DFT results

Q: What does DFT (PBE) give for rhombohedral CoAuIn2Al2 (R-3m)?
A: The a is 4.214 Å, the lattice parameter c is 23.44 Å, the crystal density is 7.457 g/cm^3 and the average nearest-neighbor distance ⟨dNN⟩ is 2.554 Å.

Q: What does r2SCAN meta-GGA give for orthorhombic LaTaSe4 (Cmc2_1) (pressure: 1.5 GPa)?
A: The a is 5.039 Å, the b-axis length is 17.47 Å, the lattice parameter c is 7.029 Å, the crystal density is 6.824 g/cm^3, the average nearest-neighbor distance ⟨dNN⟩ is 2.586 Å and the shortest Ta–X distance (X in the first shell) is 2.403 Å.

Q: What does DFT (PBE) give for hexagonal HfMn6Sn6 (P6/mmm)?
A: The a is 5.394 Å, the lattice parameter c is 8.961 Å, the crystal density is 8.976 g/cm^3, the average nearest-neighbor distance ⟨dNN⟩ is 2.739 Å, the shortest Mn–X distance (X in the first shell) is 2.697 Å and the first-shell Mn bond distance (max.) is 2.792 Å.
Experiment gives it a = 5.449, c = 8.977 Å (300 K, neutron powder diffraction).

Task: estimate the DFT (PBEsol) result for hexagonal NaYPd10 (P6/mmm) (uniaxially strained by +0.8% along [0001]).
Answer: a 5.199 Å, lattice parameter c 8.855 Å, crystal density 9.422 g/cm^3, average nearest-neighbor distance ⟨dNN⟩ 2.692 Å, shortest Na–X distance (X in the first shell) 3.002 Å and first-shell Na bond distance (max.) 3.002 Å

Task: estimate the DFT (PBE) result for trigonal ScCu2GaO4 (P-3m1) (biaxial ε∥ = +3%, (0001) plane).
Answer: a 3.228 Å, lattice parameter c 11.33 Å, crystal density 4.965 g/cm^3, average nearest-neighbor distance ⟨dNN⟩ 1.910 Å, shortest Ga–X distance (X in the first shell) 2.091 Å and first-shell Ga bond distance (max.) 2.091 Å

Task: estimate the DFT (PBEsol) result for tetragonal Sc2PBr (P4/mmm) (pressure: 12 GPa).
Answer: a 4.551 Å, lattice parameter c 3.127 Å, crystal density 5.147 g/cm^3, average nearest-neighbor distance ⟨dNN⟩ 2.761 Å, shortest Sc–X distance (X in the first shell) 2.761 Å and first-shell Sc bond distance (max.) 2.761 Å

Task: estimate the DFT (PBE) result for tetragonal ordered Ge2.5Si0.5N4 (I-4) (biaxial ε∥ = -1.5%, (001) plane).
Answer: a 6.730 Å, lattice parameter c 6.877 Å, crystal density 5.367 g/cm^3, average nearest-neighbor distance ⟨dNN⟩ 1.813 Å, shortest Si–X distance (X in the first shell) 1.762 Å and first-shell Si bond distance (max.) 1.762 Å

Q: What does DFT (PBEsol) give for orthorhombic Sr2ZrTiO6 (Pmm2)?
A: The a is 4.014 Å, the b-axis length is 7.955 Å, the lattice parameter c is 4.118 Å, the crystal density is 5.182 g/cm^3 and the average nearest-neighbor distance ⟨dNN⟩ is 2.079 Å.